Simulation summary

[rSCAN] ScKS2 (#166) (remark: doubtful: it includes the strain energy of another functional's geometry): energy of formation = -2.05 eV/atom
[DFT (PBEsol)] MgScHf (#156): energy of formation = 0.03 eV/atom
[DFT (PBEsol)] KCd4Sb3 (P4/mmm): elastic constant C44 = 1.52 GPa, Poisson's ratio (Hill average) = 0.409, longitudinal speed of sound in a polycrystal = 2.315 km/s, transverse speed of sound in a polycrystal = 0.910 km/s, elastic Debye temperature = 99.13 K
[DFT (LDA)] MgTlSbCl6 (#149) (remark: doubtful): mean electron mass = 1.19 m_e
[DD-RSH-CAM] ZrSi3C4 (#115): calculated band gap = 1.39 eV
[DFT (r2SCAN)] PbCd4SeTe4 (#139): lowest optical phonon at the zone centre (negative if imaginary) = 25.71 cm⁻¹
[r2SCAN-L] VGaCo2 (#123): energy of formation = -0.23 eV/atom; vs experiment: VGaCo2 (Fm-3m): formation enthalpy -113.6 kJ/mol (powder, 298 K, high-temperature direct synthesis calorimetry)
[EAM (force field)] L10 FePt: volume = 12.8 Å³/atom; vs experiment: volume 13.80 Å³/atom (diffraction)
[rVV10] TiNBr (#166), uniaxially strained by -1% along [11-20]: lowest optical phonon at the zone centre (negative if imaginary) = 77.48 cm⁻¹
[DFT (r2SCAN)] Al4N2PAs (#121): volume = 15.2 Å³/atom
[PET-OMAD-S (machine-learned potential)] Pb2SiGe5 (#8): energy of formation = 0.21 eV/atom
[DFT (LDA)] InTiPt6 (#123): calculated band gap = 0.00 eV